[GGA-PBE] ScGaN2 (No. 160), constrained to the InGaN2 lattice: frequency of the lowest Γ-point optical mode (negative values denote imaginary frequencies) = 129.7 cm⁻¹
[PET-OMat-S (machine-learned potential)] HfSnO4 (No. 65), +0.5% [001] uniaxial strain: frequency of the lowest Γ-point optical mode (negative values denote imaginary frequencies) = 77.65 cm⁻¹
[r²SCAN] In2PAs (No. 115), +2.25% [001] uniaxial strain: frequency of the lowest Γ-point optical mode (negative values denote imaginary frequencies) = 63.39 cm⁻¹
[GGA-PBE] cubic CaTiO3 (No. 221): frequency of the lowest Γ-point optical mode (negative values denote imaginary frequencies) = -149.2 cm⁻¹
[GGA-PBEsol] LiScO2 (I41/amd): frequency of the lowest Γ-point optical mode (negative values denote imaginary frequencies) = 148.5 cm⁻¹, mean high-frequency relative permittivity = 4.320, orientationally averaged refractive index in the long-wavelength limit = 2.078, birefringence (ne − no) = -0.019
[GGA-PBEsol] Cd3SeTe2 (No. 44): frequency of the lowest Γ-point optical mode (negative values denote imaginary frequencies) = 33.80 cm⁻¹
[SevenNet-0 (machine-learned potential)] PbSrNb2O6 (P4/mmm): frequency of the lowest Γ-point optical mode (negative values denote imaginary frequencies) = -28.25 cm⁻¹
[GFN1-xTB (tight binding)] SiGe (Cm), +1.6% biaxial strain in the (010) plane, other dimensions held: frequency of the lowest Γ-point optical mode (negative values denote imaginary frequencies) = 80.03 cm⁻¹
[PET-OMAD-S (machine-learned potential)] SbSe3 (No. 123): frequency of the lowest Γ-point optical mode (negative values denote imaginary frequencies) = 42.36 cm⁻¹
[PBE+D3] CdI2-type SnSe2: frequency of the lowest Γ-point optical mode (negative values denote imaginary frequencies) = 117.8 cm⁻¹
[r²SCAN] cassiterite (SnO2): frequency of the lowest Γ-point optical mode (negative values denote imaginary frequencies) = 119.3 cm⁻¹
[GGA-PBE] antifluorite Li2S (No. 225), (110) biaxial strain, ε = +2.4%: frequency of the lowest Γ-point optical mode (negative values denote imaginary frequencies) = 279.0 cm⁻¹, mean high-frequency relative permittivity = 3.864
[MACE-MPA-0 (machine-learned potential)] Sn6S5Se (No. 164): frequency of the lowest Γ-point optical mode (negative values denote imaginary frequencies) = -30.73 cm⁻¹
[GGA-PBEsol] TiAlCu2 (No. 99): frequency of the lowest Γ-point optical mode (negative values denote imaginary frequencies) = 179.4 cm⁻¹
[GGA-PBEsol] Pb2ZrTiO6 (P4mm): frequency of the lowest Γ-point optical mode (negative values denote imaginary frequencies) = -33.04 cm⁻¹, mean high-frequency relative permittivity = 6.733, orientationally averaged refractive index in the long-wavelength limit = 2.595, birefringence (ne − no) = -0.081; vs measured: PbZr0.5Ti0.5O3 (alloy, P4mm): refractive index = 2.54 (film, ellipsometry at 633 nm); PbZr0.5Ti0.5O3 (perovskite, P4mm): electronic permittivity = 5.64 (film, spectroscopic ellipsometry)
[PET-OMAD-S (machine-learned potential)] wurtzite MgO (No. 186), +2% equibiaxial strain in (10-10), other strain components zero: frequency of the lowest Γ-point optical mode (negative values denote imaginary frequencies) = 178.8 cm⁻¹
[MACE-MPA-0 (machine-learned potential)] La2CuTiS6 (No. 225): frequency of the lowest Γ-point optical mode (negative values denote imaginary frequencies) = -155.3 cm⁻¹
[PET-OMat-S (machine-learned potential)] InGaAlN3 (No. 156): frequency of the lowest Γ-point optical mode (negative values denote imaginary frequencies) = 93.15 cm⁻¹
[GFN1-xTB (tight binding)] Nb2SSe3 (No. 156): frequency of the lowest Γ-point optical mode (negative values denote imaginary frequencies) = -38.25 cm⁻¹
[optB88-vdW] Cu3Au-type TiPt3: frequency of the lowest Γ-point optical mode (negative values denote imaginary frequencies) = 91.78 cm⁻¹
[MACE-MPA-0+D3(BJ) (machine-learned potential)] Al2AsSb (No. 160), (10-10) biaxial strain, ε = +1.6%: frequency of the lowest Γ-point optical mode (negative values denote imaginary frequencies) = 60.67 cm⁻¹
[GGA-PBEsol] SnS2, free-standing 2D crystal, uniaxial Δa/a0 = +2%, with a the shortest lattice vector: frequency of the lowest Γ-point optical mode (negative values denote imaginary frequencies) = 192.0 cm⁻¹
[GGA-PBEsol] InAlN2 (P3m1), +1% biaxial strain in the (11-20) plane: frequency of the lowest Γ-point optical mode (negative values denote imaginary frequencies) = 142.2 cm⁻¹
[GGA-PBE] InGaPSb (Pmm2), -0.8% biaxial strain in the (001) plane: frequency of the lowest Γ-point optical mode (negative values denote imaginary frequencies) = 53.92 cm⁻¹